First-principles data

* Y2Cr2Co15 (R-3m): r²SCAN mean atomic volume 13 Å³/atom
* NbPd₆Sb (No. 123): r²SCAN mean atomic volume 16 Å³/atom
* AgScSn₂Te₄ (No. 10): r2SCAN+rVV10 mean atomic volume 29 Å³/atom
* Hf₃Ta₂Ga₃ (No. 193): r²SCAN mean atomic volume 18 Å³/atom
* Ca₄Pd (No. 72): r²SCAN mean atomic volume 35 Å³/atom
* C₁₈H₁₀S₂ (No. 14): r2SCAN+rVV10 mean atomic volume 10 Å³/atom; vs expt.: volume = 10.55 Å³/atom (120 K, diffraction)
* Na₂UGeO₆ (No. 84): r²SCAN mean atomic volume 14 Å³/atom
* Ba₂Bi₂CuZnF₁₄ (No. 15): r²SCAN mean atomic volume 15 Å³/atom
* VMoRh6 (P-6m2): r²SCAN mean atomic volume 14 Å³/atom
* CsUNbO₆ (No. 14): r²SCAN mean atomic volume 19 Å³/atom; vs expt.: volume = 18.50 Å³/atom (diffraction)
* D019 YAl3 (P63/mmc): r²SCAN mean atomic volume 20 Å³/atom
* RaSr₂Y₆O₁₂ (No. 174): r²SCAN mean atomic volume 15 Å³/atom
* C₆H₅CuN₄O₂S (No. 14): r2SCAN+rVV10 mean atomic volume 11 Å³/atom; vs expt.: volume = 11.62 Å³/atom (296 K, diffraction)
* CaAg₂BiSb (No. 129): r2SCAN+rVV10 mean atomic volume 26 Å³/atom
* YbHf₂H₇ (No. 107): r²SCAN mean atomic volume 9 Å³/atom
* SrGa2Sn4 (Cmmm): r²SCAN mean atomic volume 27 Å³/atom